- zincblende boron phosphide (space group F-43m): PBEsol on HSE06 bands with spin–orbit coupling directionally averaged electron mobility at room temperature 1514 cm²/(V s), average electron mobility in the strained plane at room temperature 1514 cm²/(V s), mobility of electrons along the normal to the strained plane at room temperature 1514 cm²/(V s), directionally averaged hole mobility at room temperature 1112 cm²/(V s), μp (∥ strained plane, avg., 300 K) 1112 cm²/(V s), component of the hole mobility tensor normal to the strained plane at room temperature 1112 cm²/(V s) [experimental value: electron mobility = 40 cm²/(V s) (zincblende, 300 K, approximate), hole mobility = 500 cm²/(V s) (1e+18 carriers per cm³, 295 K)]
- Al2PSb (space group P3m1): PBEsol on HSE06 bands with spin–orbit coupling directionally averaged electron mobility at room temperature 1725 cm²/(V s), μe in the basal plane at room temperature 1914 cm²/(V s), electron mobility μe in the c direction at room temperature 1347 cm²/(V s), average electron mobility in the strained plane at room temperature 1914 cm²/(V s), mobility of electrons along the normal to the strained plane at room temperature 1347 cm²/(V s), directionally averaged hole mobility at room temperature 572.8 cm²/(V s)
- MgZnO2 (space group P-4m2), -1.5% biaxial strain in the (001) plane: PBEsol on HSE06 bands with spin–orbit coupling directionally averaged electron mobility at room temperature 195.6 cm²/(V s), average electron mobility in the strained plane at room temperature 196.8 cm²/(V s), mobility of electrons along the normal to the strained plane at room temperature 193.1 cm²/(V s)
- CsZnP (space group P63/mmc): PBEsol on HSE06 bands with spin–orbit coupling directionally averaged electron mobility at room temperature 117.7 cm²/(V s), μe in the basal plane at room temperature 134.2 cm²/(V s), electron mobility μe in the c direction at room temperature 84.68 cm²/(V s), directionally averaged hole mobility at room temperature 42.64 cm²/(V s), hole mobility perpendicular to the c axis at room temperature 62.05 cm²/(V s), hole mobility along the c axis at room temperature 3.824 cm²/(V s)
- SnSiO4 (space group Cmmm), (010)-plane biaxial strain: +1%: PBEsol on HSE06 bands with spin–orbit coupling directionally averaged electron mobility at room temperature 353.3 cm²/(V s), average electron mobility in the strained plane at room temperature 378.9 cm²/(V s), mobility of electrons along the normal to the strained plane at room temperature 302.1 cm²/(V s)
- Ga2BP3 (space group P3m1), -1.2% uniaxial deformation along [0001]: PBEsol on HSE06 bands with spin–orbit coupling directionally averaged electron mobility at room temperature 127.0 cm²/(V s), μn (∥ stress, 300 K) 65.93 cm²/(V s), mean transverse electron mobility (⊥ to the loading axis, 300 K) 157.5 cm²/(V s), directionally averaged hole mobility at room temperature 482.3 cm²/(V s), 300 K mobility of holes in the loading direction 228.6 cm²/(V s), average hole mobility perpendicular to the stress at room temperature 609.1 cm²/(V s)
- Zn3WN4 (space group I-42m), (100)-plane biaxial strain: -3%: PBEsol on HSE06 bands with spin–orbit coupling directionally averaged electron mobility at room temperature 76.65 cm²/(V s), average electron mobility in the strained plane at room temperature 60.22 cm²/(V s), mobility of electrons along the normal to the strained plane at room temperature 109.5 cm²/(V s), directionally averaged hole mobility at room temperature 72.50 cm²/(V s), μp (∥ strained plane, avg., 300 K) 79.84 cm²/(V s), component of the hole mobility tensor normal to the strained plane at room temperature 57.81 cm²/(V s)
- GeSi3 (space group Pmmn): PBEsol on HSE06 bands with spin–orbit coupling (remark: doubtful) directionally averaged electron mobility at room temperature 725.0 cm²/(V s), average electron mobility in the strained plane at room temperature 716.1 cm²/(V s), mobility of electrons along the normal to the strained plane at room temperature 742.9 cm²/(V s), directionally averaged hole mobility at room temperature 1052 cm²/(V s), μp (∥ strained plane, avg., 300 K) 1060 cm²/(V s), component of the hole mobility tensor normal to the strained plane at room temperature 1034 cm²/(V s)